{"compound": "In5AlN6", "space_group": "Cm, no. 8", "system": "pressure: 7.5 GPa", "method": "PBEsol", "calculated bandgap [eV]": 0.29}
{"compound": "Pd9In2Sn", "space_group": "P-3m1", "system": "on the lattice of Ag9In2Sn", "method": "LDA (VWN)", "calculated bandgap [eV]": 0.00}
{"compound": "PtSnS", "space_group": "P213, no. 198", "method": "HSE06@PBE", "calculated bandgap [eV]": 1.11}
{"compound": "CuAu-type In0.5Ga0.5P", "system": "+3% biaxial strain parallel to (001)", "method": "GW (G₀W₀@PBEsol)", "calculated bandgap [eV]": 1.09, "experiment": "unstrained In0.5Ga0.5P (alloy, F-43m): band gap = 1.9 eV (298 K, direct, random alloy (disordered Ga/In))"}
{"compound": "RuGe", "space_group": "Pm-3m", "system": "+1.2% uniaxial strain along [001]", "method": "PBEsol", "calculated bandgap [eV]": 0.00, "experiment": "unstrained RuGe (B20 cubic, P213): band gap = 0.15 eV (ceramic, electrical resistivity)"}
{"compound": "Mn3PtN", "space_group": "R-3m", "system": "at 16 GPa", "method": "LDA", "calculated bandgap [eV]": 0.00}
{"compound": "Al2NP", "space_group": "P-6m2", "method": "B3PW91", "calculated bandgap [eV]": 1.54}
{"compound": "ordered Sn0.625Ge0.375", "space_group": "Cm, no. 8", "system": "+3% axial strain along [010] at fixed cross-section", "method": "r2SCAN", "calculated bandgap [eV]": 0.00}
{"compound": "SnSi3CGe3", "space_group": "Cm", "system": "+3% biaxial strain in the (001) plane", "method": "B3PW91", "calculated bandgap [eV]": 0.89}
{"compound": "ordered Ba0.25Sr0.75F2", "space_group": "R-3m, no. 166", "method": "PBEsol", "calculated bandgap [eV]": 6.71}
{"compound": "cesium sodium yttrium chloride", "space_group": "Fm-3m, no. 225", "system": "pressure: 1.5 GPa", "method": "r2SCAN", "calculated bandgap [eV]": 5.64}
{"compound": "B3N2P", "space_group": "Cm, no. 8", "system": "-2.4% [010] uniaxial strain", "method": "LDA", "calculated bandgap [eV]": 0.65}
{"compound": "trigonal selenium", "system": "-0.5% biaxial strain parallel to (0001)", "method": "PBE+D3(BJ)", "calculated bandgap [eV]": 0.41, "experiment": "unstrained Se (grey (trigonal), P3121): band gap = 1.8 eV"}
{"compound": "c-silicon", "method": "HSE06", "calculated bandgap [eV]": 1.14, "experiment": "band gap = 1.12 eV (diamond cubic, 300 K, absorptance spectroscopy with Tauc analysis)"}
{"compound": "MgZnCd2O4", "space_group": "Cmc21, no. 36", "system": "-2.4% biaxial strain parallel to (010)", "method": "r2SCAN", "calculated bandgap [eV]": 1.00}
{"compound": "Ba2H6CoO6", "space_group": "P21/c", "system": "+3.6% biaxial strain in the (010) plane, other dimensions held", "method": "PBE", "calculated bandgap [eV]": 0.74}
{"compound": "HfVTi2O8", "space_group": "Cmm2, no. 35", "system": "+1% biaxial strain parallel to (100)", "method": "optB86b-vdW", "calculated bandgap [eV]": 0.00}
{"compound": "Sc2Ru3Fe3C2", "space_group": "P-4m2, no. 115", "method": "r2SCAN", "calculated bandgap [eV]": 0.00}
{"compound": "GeSi2N4", "space_group": "P21/m, no. 11", "method": "PBE", "calculated bandgap [eV]": 3.74}
{"compound": "ordered Sn0.25Si0.25Ge0.5", "space_group": "P3m1, no. 156", "system": "-1.5% [11-20] uniaxial strain", "method": "PBE", "calculated bandgap [eV]": 0.00}
{"compound": "RuO2", "space_group": "Fm-3m", "method": "SCAN", "calculated bandgap [eV]": 1.17, "experiment": "RuO2 (phase not stated): band gap = 0 eV (metallic, no gap)"}
{"compound": "Ba2BiTaO6", "space_group": "C2/m", "method": "PBEsol", "calculated bandgap [eV]": 2.37, "experiment": "Ba2BiTaO6 (R-3): band gap = 3.2 eV (film, 40 nm, optical absorption)"}
{"compound": "KLaZr2O6", "space_group": "P4/mmm, no. 123", "method": "PBE", "calculated bandgap [eV]": 3.04}
{"compound": "HfSiO4", "space_group": "F-43m", "method": "HSEsol", "calculated bandgap [eV]": 6.41, "experiment": "HfSiO4 (amorphous): band gap = 6.0 eV"}
{"compound": "gallium sesquisulfide", "space_group": "R-3c, no. 167", "system": "+3.6% biaxial strain parallel to (0001)", "method": "mBJ", "calculated bandgap [eV]": 1.17, "experiment": "unstrained Ga2S3 (Cc): band gap = 2.8 eV"}
{"compound": "AlB2P3", "space_group": "Cmcm", "method": "rev-vdW-DF2", "calculated bandgap [eV]": 0.50}
{"compound": "CdMn4S5", "space_group": "R-3m, no. 166", "system": "+1.5% biaxial (0001) strain at constant perpendicular cell length", "method": "PBEsol", "calculated bandgap [eV]": 0.00}
{"compound": "Co3NiSi8", "space_group": "Pm-3m, no. 221", "system": "+1% [110] uniaxial strain", "method": "r2SCAN", "calculated bandgap [eV]": 0.00}
{"compound": "STO", "space_group": "P4mm, no. 99", "method": "GW (G₀W₀@PBE)", "calculated bandgap [eV]": 3.35, "experiment": "SrTiO3 (cubic perovskite): band gap = 3.25 eV (indirect)"}
{"compound": "Cr5Te8", "space_group": "P-3m1, no. 164", "system": "pressure: 0.5 GPa", "method": "PBE", "calculated bandgap [eV]": 0.00}
{"compound": "ScSn2VO6", "space_group": "P4/mmm, no. 123", "method": "HSEsol", "calculated bandgap [eV]": 0.00}
{"compound": "NaBa4Bi3O", "space_group": "I4/mcm, no. 140", "system": "+3% [001] uniaxial strain", "method": "PBEsol", "calculated bandgap [eV]": 0.24}